Computed values

With DFT (PBE), we obtain for ZnNaAgSnSe4 in C2 (at 2 GPa) an effective mass of electrons of 0.20 m0.
With DFT (PBEsol), we obtain for HfSiC<sub>2</sub> in P3m1 (in the TiSiC<sub>2</sub> lattice) an effective mass of electrons of 0.56 m0.
With DFT (PBE), we obtain for Mg<sub>7</sub>SeTe<sub>6</sub> in R-3m an effective mass of electrons of 0.22 m0.
With DFT (PBE), we obtain for K4HgAs2 in R-3m an effective mass of electrons of 0.26 m0.
With DFT (PBE), we obtain for HfTiO<sub>4</sub> (hafnium titanate) in I4<sub>1</sub>md (under an applied pressure of 15 GPa) an effective mass of electrons of 1.87 m0.
With revTPSS, we obtain for Na<sub>3</sub>BN<sub>2</sub> in P2<sub>1</sub>/c (+1.6% biaxial strain in (100), no Poisson relaxation) an effective mass of electrons of 0.44 m0.
With PW91, we obtain for CaPbS<sub>2</sub> in P4/mmm an effective mass of electrons of 0.16 m0.
With DFT-LDA, we obtain for CdZnSn<sub>2</sub>O<sub>6</sub> in R3 an effective mass of electrons of 0.15 m0.
Calculations on InGa<sub>3</sub>S<sub>4</sub> in P3m1 with PBE+D3(BJ) yield an effective mass of electrons of 0.18 m0.
With BLYP, we obtain for calcite-type GaBO3 in R-3c an effective mass of electrons of 0.55 m0.
With revPBE+D3(BJ), we obtain for Mg2ZnO3 in P-3m1 (+3% uniaxial strain along [0001]) an effective mass of electrons of 0.30 m0.
With PBE+D3, we obtain for InGa<sub>3</sub>Se<sub>4</sub> in P3m1 an effective mass of electrons of 0.09 m0.
Calculations on Mg<sub>3</sub>ZnO<sub>4</sub> in Pm-3m (shear strain of +1.5% between the [001] and [110] directions) with DFT (PBE) yield an effective mass of electrons of 0.26 m0.
Calculations on Ba<sub>3</sub>GaPO<sub>7</sub> in P6<sub>3</sub>mc with DFT (PBEsol) yield an effective mass of electrons of 0.49 m0.
With DFT (r2SCAN), we obtain for Ga<sub>2</sub>AlPAs<sub>2</sub> in I-4m2 (remark: doubtful) an effective mass of electrons of 0.33 m0.
With DFT (PBEsol), we obtain for TaNbO<sub>5</sub> in I4mm an effective mass of electrons of 0.38 m0.
With AM05+U, we obtain for LiZnSb (lithium zinc antimonide) in P6<sub>3</sub>mc (-2.4% uniaxial strain parallel to [010]) an effective mass of electrons of 0.32 m0.
With revPBE, we obtain for Ga<sub>7</sub>P<sub>4</sub>As<sub>3</sub> in R3 an effective mass of electrons of 0.08 m0.
With DFT (PBEsol), we obtain for AgLiCaS<sub>2</sub> in I-4m2 an effective mass of electrons of 0.23 m0.
Calculations on Pb5SSe4 in Immm with DFT (PBE) (remark: doubtful) yield an effective mass of electrons of 0.14 m0.
Calculations on Mo<sub>4</sub>S<sub>6</sub>SeTe in Pm with PBE+D3(BJ) yield an effective mass of electrons of 0.72 m0.
With MS2, we obtain for Tl<sub>2</sub>CdSnTe<sub>4</sub> in I-42m (under uniaxial strain of +1.5% in the [110] direction, other dimensions fixed) (remark: doubtful) an effective mass of electrons of 0.20 m0.
Calculations on Mg<sub>4</sub>SnSiO<sub>8</sub> in F-43m (+3% biaxial strain in (001), no Poisson relaxation) with DFT (PBE) yield an effective mass of electrons of 0.31 m0.
With PBE+D3(BJ), we obtain for beta-bismuth monoiodide (ε<sub>biax</sub> = +3% in the (001) plane) an effective mass of electrons of 0.15 m0. Experiment gives BiI (C2/m) an electron mass of 0.15 m_e (2.6e+18 carriers per cm³, in the basal plane, Shubnikov-de Haas cyclotron mass).